Q: What does hybrid DFT (HSE06) give for the (110) Zr₂TaRh surface (P4/mmm) (4.6 Å film)?
A: The calculated band-gap energy is 0.00 eV.

Task: estimate the HISS result for the (100) AgZn₂GaS₄ surface (I4̄2m) (11.0 Å film).
Answer: electron affinity 4.33 eV

Task: estimate the DFT (PBEsol) result for a neutral Ca-on-Au antisite (site 1 of 3) in Ca6Au5Cu (Cmmm) (36-atom cell).
Answer: DOS within ~0.4 eV of E_F 0.626 states/eV per atom

Task: estimate the DFT (PBEsol) result for the (010) FePt₃Cu₂ surface (Cmmm) (5.8 Å film).
Answer: average nearest-neighbour interatomic distance 2.592 Å, extent of the slab's atomic coordinates along the surface normal 3.909 Å and smallest interatomic separation 2.574 Å

Q: What does PET-MAD-S 1.6 (machine-learned potential) give for a neutral C interstitial in In4Bi3 (R-3) (28-atom cell, In-rich)?
A: The E_form is 2.64 eV.

Task: estimate the DFT (PBEsol) result for GaAlPSb (Cm) (remark: doubtful: the gap is so narrow that the bands may be inverted).
Answer: electron band mass 0.21 m₀

Task: estimate the DFT (PBEsol) result for the (100) ZrFe₄Si₂ surface (P4₂/mnm) (3.4 Å film).
Answer: magnetic moment 0.86 Bohr magnetons per atom

Task: estimate the PET-OMat-S (machine-learned potential) result for Pd₈InAl₂ (C2/m).
Answer: formation energy -0.60 eV atom⁻¹

Q: What does HISS give for the (110) Sc₅MnCu₄ surface (P4/mmm) (6.7 Å film)?
A: The calculated band-gap energy is 0.00 eV.

Q: What does mBEEF give for a neutral N vacancy in Ni6In2N (Fm-3m) (36-atom cell, from the pure elements) (remark: doubtful: it includes the strain energy of another functional's geometry)?
A: The E_form is 0.34 eV.

Q: What does DFT (r2SCAN) give for Ag₄CuPd₅ (Amm2)?
A: The DOS within ~0.4 eV of E_F is 0.575 states/eV per atom and the formation energy referenced to the I4/mmm phases of Ag₂Cu₃ and Ag₂Pd₃ is -30.82 meV per atom.

Task: estimate the DFT (PBEsol) result for Sn substituting for Sb (5-fold site) in La2Pd4AgSb3 (C222) (1 in 9).
Answer: DOS within ~0.4 eV of E_F 0.457 states/eV per atom

Q: What does HSE12s give for the neutral V_Sn defect in SnSi₂N₄ (Cc) (28-atom cell)?
A: The calculated HOMO-LUMO energy gap ΔE_HL is 2.009 eV, the total spin magnetic moment of the cell is 4 Bohr magnetons and the max. atomic spin moment m_s is 0.620 Bohr magnetons.

Task: estimate the r2SCAN+SOC result for Ti₂Mo₃ (R3̄m).
Answer: DOS within ~0.2 eV of E_F 0.949 states/eV per atom

Q: What does PBEsol+DMFT give for MnPtGe (P6̄m2)?
A: The largest long-lived d-shell local moment in the paramagnetic state is 3.507 Bohr magnetons and the max. instantaneous d moment is 3.668 Bohr magnetons.

Task: estimate the hybrid DFT (HSE06) result for the neutral W_Mo defect in NbWMo₂Si₈ (I4/mmm) (24-atom cell, from the pure elements) (remark: doubtful: it includes the strain energy of another functional's geometry).
Answer: E_form 0.49 eV

Q: What does hybrid DFT (HSE06) give for a (100)-oriented slab of BaSrAu₄ (about 7 Å thick ({11-20} on the underlying hexagonal axes), with Ni for the outermost Au) (remark: doubtful)?
A: The vacuum work function is 2.90 eV.

Task: estimate the DFT (LDA) result for the neutral V_Sc defect (13-fold site) in Sc₂Ni₃Sn₂ (R3m) (28-atom cell, from the pure elements) (remark: doubtful: it includes the strain energy of another functional's geometry).
Answer: E_form 3.93 eV

Q: What does DFT (r2SCAN) give for In substituting for Al in rhombohedral LaAlO3 (R-3c) (1 in 8)?
A: The calculated largest energy gap near the Fermi level is 4.682 eV and the calculated HOMO-LUMO energy gap ΔE_HL is 4.682 eV.
In the lab, undoped LaAlO3 (rhombohedral perovskite, R-3c) shows a band gap of 5.5 eV (single crystal, 300 K, VUV optical absorption).

Q: What does N12-SX give for a (100)-oriented surface of magnesium selenate (MgSeO₄) (I4̄) (8.1 Å film) (remark: doubtful: it includes the strain energy of another functional's geometry)?
A: The surface energy per unit area is 0.41 J/m^2.

Q: What does rev-vdW-DF2 give for NiAg₁₁Sn₄ (Pmm2)?
A: The DOS within ~0.4 eV of E_F is 0.333 states/eV per atom.

Q: What does DFT (r2SCAN) give for the (110) NiAuSn₆ surface (C2/m) (9.9 Å film)?
A: The surface energy per unit area is 0.59 J/m^2.

Q: What does DFT (r2SCAN) give for Cu₄ScInAl₂Se₈ (Amm2)?
A: The D_calc is 4.975 g cm⁻³, the average nearest-neighbour interatomic distance is 2.432 Å, the unit-cell parameter a is 8.098 Å, the b-axis lattice constant is 8.097 Å, the c lattice constant is 11.19 Å and the mean interatomic distance between scandium and its 4 nearest neighbouring atoms is 2.589 Å.

Q: What does hybrid DFT (HSE06) give for the (100) W₄MoSi₁₀ surface (C2/m) (8.3 Å film)?
A: The DOS within ~0.2 eV of E_F is 0.232 states/eV per atom.

Task: estimate the DFT (PBEsol) result for the (010) α-RhBi₂ surface (3.4 Å film).
Answer: DOS within ~0.2 eV of E_F 0.912 states/eV per atom

Q: What does SevenNet-0 (machine-learned potential) give for LiFeSnPbO₆ (R3)?
A: The mean atomic volume is 12.1 Å3/atom.

Q: What does hybrid DFT (HSE06) give for Al₃BP₃As (Pmm2)?
A: The unit-cell parameter a is 3.696 Å, the b-axis lattice constant is 3.708 Å, the c lattice constant is 21.75 Å, the D_calc is 2.893 g cm⁻³, the average nearest-neighbour interatomic distance is 2.268 Å and the smallest interatomic separation is 2.128 Å.

Task: estimate the DFT (PBEsol) result for 6H-BaFeO₃.
Answer: DOS within ~0.4 eV of E_F 0.259 states/eV per atom, spin polarisation near the Fermi level -55.01 % and max. atomic spin moment m_s 3.416 Bohr magnetons

Q: What does DFT (PBEsol) give for Ca2YAu2AgIn3 (Amm2)?
A: The mean atomic volume is 22.7 Å3/atom.

Q: What does HISS give for the (010) surface of BaSrCrO4 (P21/m) (5.8 Å film)?
A: The valence band maximum below the vacuum level is 5.51 eV.

Task: estimate the vdW-DF3-opt2 result for a two-dimensional structure of TiMoSe₄ (Cm) (4 layers).
Answer: vacuum work function 5.88 eV

Q: What does hybrid DFT (HSE06) give for V₂Co₂Zn (P4/mbm)?
A: The DOS within ~0.2 eV of E_F is 0.420 states/eV per atom.